First-principles data

* tetragonal Mg2 Sc1 Zr2 [I4/mmm, no. 139]: r2SCAN mass density 4.022 g/cc, nearest-neighbor distance averaged over all atoms 3.158 Å, lattice parameter along the a axis 3.186 Å, lattice parameter c 22.45 Å, average Zr-site bond length (12 nearest neighbors) 3.194 Å
* cubic aluminum nitride [F-43m, no. 216], at 12 GPa: HSE06 volume 9.9 Å3/atom [experiment: AlN (P63mc) at ambient pressure: volume = 10.43 Å³/atom (diffraction)]
* monoclinic Al1 B2 N3 [Cm, no. 8]: r2SCAN+rVV10 average electron effective mass 0.96 m0
* gamma-gallium selenide, at 1.5 GPa: HSE06+D3 theoretical band-gap energy 1.75 eV [experiment: GaSe (R3m) at ambient pressure: band gap = 2.0 eV]
* orthorhombic Hf2 N4 Ti1 Zr1 [Pmmm, no. 47]: MS1 volume 11.2 Å3/atom
* monoclinic Fe3 Si4 [C2/m, no. 12], without spin polarization: r2SCAN lattice parameter along the a axis 10.90 Å, b lattice parameter 3.597 Å, lattice parameter c 4.641 Å, mass density 5.333 g/cc, nearest-neighbor distance averaged over all atoms 2.270 Å
* tetragonal Co2 Fe4 Pd1 [I4mm, no. 107], ε_biax = -1.6% in the (110) plane: MACE-MPA-0 (machine-learned potential) volume 12.1 Å3/atom
* cubic Ni2 Sb1 Sc1 [Fm-3m, no. 225]: r2SCAN average DOS within approximately ±0.2 eV of the Fermi level 0.437 states/eV per atom, average electron speed at the Fermi level 3.862 10⁵ m/s
* monoclinic Al2 S3 Te2 [C2/m, no. 12]: PBEsol+D3 (remark: doubtful: it relaxed to a cell whose proportions differ from the given one's by over 8%) average electron effective mass 0.47 m0
* Sc2In3YN6 [P3m1]: HSE03 theoretical minimum direct band gap 2.395 eV, direction-averaged hole mass mh (harmonic mean) 0.442 m0
* hexagonal Al1 Ga2 N2 Sb1 [P63mc, no. 186]: r2SCAN+rVV10 (remark: doubtful) average DOS within approximately ±0.4 eV of the Fermi level 0.181 states/eV per atom
* trigonal Be1 Cd5 S3 Se3 [P3m1, no. 156]: PBEsol average electron effective mass 0.11 m0
* tetragonal Ag1 Nb2 [P4/nmm, no. 129]: HSE06 (remark: doubtful: it includes the strain energy of another functional's geometry) ΔHf 0.14 eV atom⁻¹
* tetragonal Co2 Fe9 Pt1 [P4/mmm, no. 123]: LDA ΔHf 0.02 eV atom⁻¹
* orthorhombic Hg1 In1 La1 Se3 [Cmcm, no. 63]: PBEsol volume 28.0 Å3/atom
* orthorhombic Hg3 Mg1 S2 Se2 [Fmm2, no. 42]: PET-OMAD-S (machine-learned potential) ΔHf -0.46 eV atom⁻¹
* Ni2CuAl [P2/m]: LDA volume 10.9 Å3/atom
* HfTiRh6 [P4/mmm], +1.2% biaxial strain in the (001) plane: HSE06 volume 14.5 Å3/atom
* trigonal Al1 Ga7 Se6 Te2 [P3m1, no. 156], uniaxial [1-100] strain of +1%: AK13 average electron effective mass 0.60 m0
* tetragonal O10 Sn3 Sr4 [I4/mmm, no. 139], +2.4% (100) biaxial strain, out-of-plane dimension fixed: r2SCAN+rVV10 average electron effective mass 0.29 m0
* monoclinic C4H6Te4 [P21/c, no. 14]: r2SCAN+D3(BJ) average DOS within approximately ±0.4 eV of the Fermi level 0.113 states/eV per atom
* orthorhombic Mg1 Se1 Te3 Zn3 [Amm2, no. 38]: PET-OMat-S (machine-learned potential) volume 29.3 Å3/atom
* orthorhombic Co2 Ir1 W1 [Cmcm, no. 63], ε_biax = +0.8% in the (010) plane: PET-OMat-S (machine-learned potential) volume 12.8 Å3/atom
* LaPtPb2Si [I4mm], +2.4% uniaxial strain along [110]: r2SCAN average DOS within approximately ±0.2 eV of the Fermi level 0.275 states/eV per atom, ΔE vs. the undeformed cell 2.929 meV atom⁻¹, uniaxial tensile stress (negative in compression) 1.482 GPa